{"formula": "Zn3As2S2Cl8", "sg": "C2/m", "xc": "HSE06@PBE", "calculated minimum direct band gap [eV]": 3.542}
{"formula": "BaPbHf2O6", "sg": "P4/mmm", "case": "-2.4% biaxial strain in the (001) plane, other dimensions held", "xc": "r2SCAN+SOC", "calculated minimum direct band gap [eV]": 3.118}
{"formula": "monoclinic PbK2GeO4", "sg": "C2", "xc": "optB88-vdW", "calculated minimum direct band gap [eV]": 3.058}
{"formula": "Cd5HgS2Se4", "sg": "P3m1", "xc": "HSE06@PBE", "calculated minimum direct band gap [eV]": 1.044}
{"formula": "HfSnS2Se2", "sg": "P3m1", "xc": "GW (G₀W₀@LDA)", "calculated minimum direct band gap [eV]": 1.185}
{"formula": "orthorhombic Zn3SSe2", "sg": "Cmc21", "xc": "GGA-PBEsol", "calculated minimum direct band gap [eV]": 1.557}
{"formula": "tetragonal GeSc2Te4", "sg": "I-4m2", "xc": "GGA-PBEsol", "remark": "doubtful: the gap is so narrow that the bands may be crossed or inverted", "calculated minimum direct band gap [eV]": 0.086}
{"formula": "Na3Cu5O4", "sg": "Cm", "xc": "GGA-PBEsol", "calculated minimum direct band gap [eV]": 0.886}
{"formula": "NaBiS2", "sg": "I41/amd", "xc": "r2SCAN meta-GGA", "calculated minimum direct band gap [eV]": 1.165, "lab value": "NaBiS2 (alloy, Fm-3m): band gap = 1.4 eV (nanostructure, optical absorption)"}
{"formula": "tetragonal HfZrO4", "sg": "P-4m2", "xc": "GW (G₀W₀@PBE)", "calculated minimum direct band gap [eV]": 5.943}
{"formula": "tetragonal NbTaNa2O6", "sg": "P4/mmm", "case": "+1.12% [001]/[100] shear strain", "xc": "GGA-PBE", "calculated minimum direct band gap [eV]": 1.885}
{"formula": "tetragonal CdSnO2", "sg": "P4/nmm", "xc": "SCAN", "calculated minimum direct band gap [eV]": 1.433}
{"formula": "trigonal MoSeTe", "sg": "P3m1", "xc": "HSE06@PBE", "calculated minimum direct band gap [eV]": 1.327}
{"formula": "orthorhombic Sn3GeO8", "sg": "Pmmm", "xc": "PBE0@PBE", "calculated minimum direct band gap [eV]": 3.304}
{"formula": "trigonal Ga2PAs", "sg": "P3m1", "case": "uniaxial strain ∥ [0001]: +1.6%", "xc": "HSE06@PBE", "calculated minimum direct band gap [eV]": 1.643, "lab value": "GaP0.5As0.5 (alloy, F-43m): smallest direct gap = 2.04 eV (polycrystal, 1e+17 carriers per cm³, 300 K, electroreflectance)"}
{"formula": "Ruddlesden-Popper Sr2SnO4", "sg": "I4/mmm", "case": "-0.75% biaxial strain in the (001) plane", "xc": "LAK", "calculated minimum direct band gap [eV]": 3.913, "lab value": "unstrained Sr2SnO4 (Cmce): optical gap = 4.6 eV (roughly, at an unstated temperature, by optical absorption)"}
{"formula": "rocksalt calcium monoselenide", "case": "+2.4% strain along [111], no Poisson relaxation", "xc": "GW (G₀W₀@PBE)", "calculated minimum direct band gap [eV]": 4.604, "lab value": "unstrained CaSe (Fm-3m): smallest direct gap = 4.9 eV"}
{"formula": "monoclinic VInCd2O6", "sg": "C2/m", "case": "+2% strain along [001], no Poisson relaxation", "xc": "GGA-PBE", "calculated minimum direct band gap [eV]": 1.257}
{"formula": "trigonal Hg2ZnSTe2", "sg": "P3m1", "case": "using the CdHg2STe2 cell parameters", "xc": "r2SCANh", "remark": "doubtful: the run may have ended in a false, metastable or unconverged electronic or spin state", "calculated minimum direct band gap [eV]": 0.243}
{"formula": "trigonal AgK2Br3", "sg": "P-3m1", "xc": "WC", "calculated minimum direct band gap [eV]": 2.392}
{"formula": "trigonal tellurium", "sg": "P3121", "case": "(0001) biaxial strain, ε = +1.6%", "xc": "GGA-PBEsol", "remark": "doubtful: the gap is so narrow that the bands may be crossed or inverted", "calculated minimum direct band gap [eV]": 0.086, "lab value": "unstrained Te (P3221): band gap = 0.33 eV"}
{"formula": "rhombohedral AsSbSTe2", "sg": "R3m", "case": "at a pressure of 4 GPa", "xc": "HSE06@PBE", "remark": "doubtful: the step to a band edge, which was taken from another method's bands, may not hold here", "calculated minimum direct band gap [eV]": 0.214}
{"formula": "orthorhombic MoWSe4", "sg": "Pmmn", "xc": "HSEsol", "calculated minimum direct band gap [eV]": 1.595, "lab value": "MoWSe4 (alloy, P63/mmc): smallest direct gap = 1.56 eV (optical absorption at room temperature)"}
{"formula": "rhombohedral In3BiO6", "sg": "R3", "xc": "GGA-PBEsol", "calculated minimum direct band gap [eV]": 2.268}